According to rigid-ion Morse (force field), magnesium aluminium oxide spinel (Fd3̄m, cubic) (-1.5% (110) biaxial strain) has a mean atomic volume of 9.2 Å^3/atom. In the lab, unstrained MgAl2O4 (Fd-3m) shows a volume of 9.87 Å³/atom (diffraction).
According to r2SCAN+D3(BJ), C₄Br₄S₃ (P1̄, triclinic) (under 2 GPa pressure) has a mean atomic volume of 20.3 Å^3/atom.
According to r2SCAN+rVV10, C₃H₃N₇S₃ (P1̄, triclinic) (under 1.5 GPa pressure) has a mean atomic volume of 12.3 Å^3/atom.
According to rev-vdW-DF2, BaSrHfS₄ (Cmcm, orthorhombic) has a mean atomic volume of 26.7 Å^3/atom.
At the PET-OMAD-S (machine-learned potential) level, RuIrNi₃Al₅ (P4mm, tetragonal) (+3% (001) biaxial strain) shows a mean atomic volume of 12.8 Å^3/atom.
At the PBEsol level, RuRhPtAl (F-43m) shows a mean atomic volume of 14.1 Å^3/atom.
According to PBEsol, Ag₂ZnSnS₂Te₂ (Aem2, orthorhombic) has a mean atomic volume of 26.4 Å^3/atom.
According to PBEsol, Pt₄CoCuAl₆ (I4/mmm, tetragonal) (+0.5% (001) biaxial strain) has a mean atomic volume of 13.6 Å^3/atom.
According to rVV10, Ge₃Cl₈ (F4̄3c, cubic) (under 6 GPa pressure) has a mean atomic volume of 23.2 Å^3/atom.
According to PBEsol, ordered NaBa₀.₅Sr₀.₅BO₃ (Cm, monoclinic) has a mean atomic volume of 12.8 Å^3/atom.
According to r²SCAN, AgBiOSe (P4/nmm, tetragonal) has a mean atomic volume of 19.1 Å^3/atom.
At the r²SCAN level, muriate of potash shows a mean atomic volume of 31.1 Å^3/atom. As measured, it has a volume of 30.94 Å³/atom (diffraction).
According to r²SCAN, AgHg₂InSe₄ (C2, monoclinic) has a mean atomic volume of 28.9 Å^3/atom.
At the SevenNet-0 (machine-learned potential) level, MgGeZnSe₃ (P3m1, trigonal) (under 0.5 GPa pressure) shows a mean atomic volume of 22.7 Å^3/atom.
According to LDA, B2 ruthenium monoaluminide (-0.8% (110) biaxial strain) has a mean atomic volume of 12.8 Å^3/atom. Measurements on unstrained RuAl (Pm-3m) find a volume of 13.39 Å³/atom (diffraction).
At the PBEsol level, In₆WO₁₂ (R3̄, rhombohedral) (uniaxial strain ∥ [0001]: +3.6%) shows a mean atomic volume of 12.5 Å^3/atom. As measured, unstrained In6WO12 (R-3) has a volume of 12.19 Å³/atom (diffraction).
According to HSE06, TiSn₃O₈ (Immm, orthorhombic) (+1% (001) biaxial strain) has a mean atomic volume of 11.8 Å^3/atom.
According to r2SCAN+rVV10, H₄GeNCl₃ (R3, rhombohedral) has a mean atomic volume of 17.1 Å^3/atom.
At the r2SCAN+D3(BJ) level, SnTi2Se6 (C2/m) shows a mean atomic volume of 24.1 Å^3/atom.
At the PBEsol level, ordered Ga₀.₆Al₀.₄As (I4̄m2, tetragonal) (+2% (001) biaxial strain) shows a mean atomic volume of 23.2 Å^3/atom.
According to PBEsol, TiWNi₂Si₂ (P2₁/m, monoclinic) has a mean atomic volume of 12.6 Å^3/atom.
At the HSE06 level, SnAs2O7 (P63/m) shows a mean atomic volume of 15.7 Å^3/atom.
According to PBEsol, Sc₂PtPdGa₂ (P6̄m2, hexagonal) has a mean atomic volume of 16.7 Å^3/atom.
At the r²SCAN level, Ga2SbAs (Pmn21) shows a mean atomic volume of 25.7 Å^3/atom.